Compound & Space group & Case & Theory & Remark & Computed absorber band gap in the cell [eV] & expt. \\
\hline
SSc2Se2 & C2/m & - & HSE06, with r²SCAN's spin-orbit correction & - & 1.35 & - \\
Er3ScS6 & P21/m & - & HSE06, without spin-orbit coupling & 4f levels left out & 1.82 & - \\
GaAsSe & Pnma & - & HSE06, with r²SCAN's spin-orbit correction & - & 1.80 & - \\
BeCd3Te4 & P-43m & light: 638, lifetime: 1, gap: G0W0, bands: semilocal & G0W0@r²SCAN, with r²SCAN's spin-orbit correction & - & 2.13 & - \\
As2Cs2In2O & C2/m & - & HSE06, with r²SCAN's spin-orbit correction & - & 1.68 & - \\
Tl2ThTe3 & C2/m & - & HSE06, with r²SCAN's spin-orbit correction & - & 1.56 & - \\
N3NaSi2 & Cmc21 & - & HSE06, without spin-orbit coupling & - & 5.76 & - \\
Ba3MoN4 & Pbca & light: 405, lifetime: 1, gap: HSE06, bands: semilocal, electron mobility: 2, hole mobility: 2 & HSE06, with r²SCAN's spin-orbit correction & with an input set by hand & 2.80 & - \\
P4RuSi4 & P1 & light: lamp, lifetime: 1, gap: HSE06, bands: semilocal, shift: -0.32 & HSE06, with r²SCAN's spin-orbit correction and a shift set by hand & with an input set by hand & 1.89 & band gap = 1.9 eV (powder, diffuse reflectance) \\
ordered Sb2Se1.5S1.5 & Pmc21 & - & HSE06, with r²SCAN's spin-orbit correction & - & 1.61 & Sb2Se1.5S1.5 (alloy, Pnma): band gap = 1.33 eV (nanostructure, optical absorption) \\
stannite CuInSe4Zn2 & - & light: 638, lifetime: 1, gap: HSE06, bands: semilocal, hole mobility: 5.7 & HSE06, with r²SCAN's spin-orbit correction & with an input set by hand & 1.42 & - \\
TiSn9O20 & C2/m & - & HSE06, with r²SCAN's spin-orbit correction & - & 3.28 & - \\